Computed values

Within GGA-PBEsol, FrZnAs in P-6m2 is found to have a volume of 30.6 Å³ per atom.
Within EAM (force field), ZrTaNi4 in F-43m is found to have a volume of 13.0 Å³ per atom.
MoO3 in Cc was studied in CHGNet 0.3.0 (machine-learned potential) (remark: doubtful), where its volume equals 14.8 Å³ per atom. Experimentally, MoO3 (Pnma) has a volume of 12.69 Å³/atom (diffraction).
CdGaAsS in R3m was studied in HSE, where its volume equals 24.1 Å³ per atom.
HfPt2 in I4/mmm was studied in r²SCAN, where its volume equals 17.2 Å³ per atom.
H4NCl in P-43m was studied in vdW-DF3-opt2, where its volume equals 9.2 Å³ per atom.
Within r²SCAN, Cr4Ru8BeSn3 in Pm-3m (remark: not the ground state) is found to have a volume of 14.2 Å³ per atom.
BiSbS4 in Cm was studied in HSE06+D3, where its volume equals 24.1 Å³ per atom.
Within r²SCAN, La2TiZnAs2O2 in P-4m2 is found to have a volume of 19.3 Å³ per atom.
Within r²SCAN, HfNi3 in Pmmn is found to have a volume of 12.7 Å³ per atom.
B2 RuAl in Pm-3m was studied in r²SCAN, where its volume equals 13.3 Å³ per atom. In experiments on RuAl (Pm-3m), the volume is 13.39 Å³/atom (diffraction).
Within GGA-PBEsol, LaZrPd2Sb2 in P-3m1 is found to have a volume of 21.8 Å³ per atom.
Within r²SCAN, Sc6Ir5Pt in Cmmm is found to have a volume of 16.7 Å³ per atom.
Within r²SCAN, ScHfPd6 in P4/mmm is found to have a volume of 15.7 Å³ per atom.
Within SevenNet-l3i5 (machine-learned potential), Zr3Ni2Si4 in C2/m is found to have a volume of 15.5 Å³ per atom.
Rb2CaZn2S4 in C2/m was studied in HSE, where its volume equals 25.5 Å³ per atom.
Within HSE, NiIn2 in Fm-3m is found to have a volume of 19.6 Å³ per atom.
Within PET-OMAD-S (machine-learned potential), LaHg2 in P6/mmm (remark: doubtful: it relaxed to a cell whose proportions differ from the given one's by over 8%) is found to have a volume of 25.1 Å³ per atom. Experimentally, it has a volume of 25.83 Å³/atom (diffraction).
Within r2SCAN+D3(BJ), Ti3Br5Cl in Cm is found to have a volume of 22.0 Å³ per atom.
Ca3InGa in Cmcm was studied in r2SCAN+D4, where its volume equals 29.4 Å³ per atom.
Sr2ZnSb2 in Cmc21 was studied in SOGGA, where its volume equals 30.8 Å³ per atom.
Within MACE-MPA-0 (machine-learned potential), In3Ga3P4Sb2 in Cm is found to have a volume of 26.5 Å³ per atom.
Li2MgTiO4 in I-4m2 was studied in GGA-PBEsol, where its volume equals 8.8 Å³ per atom.
Cs2RbScF6 in Fm-3m was studied in GGA-PBEsol, where its volume equals 20.3 Å³ per atom.
Ta3In in P4/mmm was studied in HISS, where its volume equals 18.5 Å³ per atom.
K2MgH3F in Immm was studied in r²SCAN, where its volume equals 15.5 Å³ per atom.
Within GGA-PBEsol, MoGaO3 in C2/c (remark: not the ground state) is found to have a volume of 12.8 Å³ per atom.
Within GGA-PBEsol, SnPb7S2Se2Te4 in I4mm is found to have a volume of 30.1 Å³ per atom.
Within GGA-PBEsol, La2Pd5Pt3Al6 in Pm is found to have a volume of 17.3 Å³ per atom.
Within GGA-PBEsol, Ca2Mg2SiGe in Imma is found to have a volume of 23.0 Å³ per atom.
CaMg2P2O8 in P-3 was studied in MACE-MPA-0 (machine-learned potential), where its volume equals 13.8 Å³ per atom.
Within BEEF-vdW, HfWN2 in P-6 is found to have a volume of 11.7 Å³ per atom.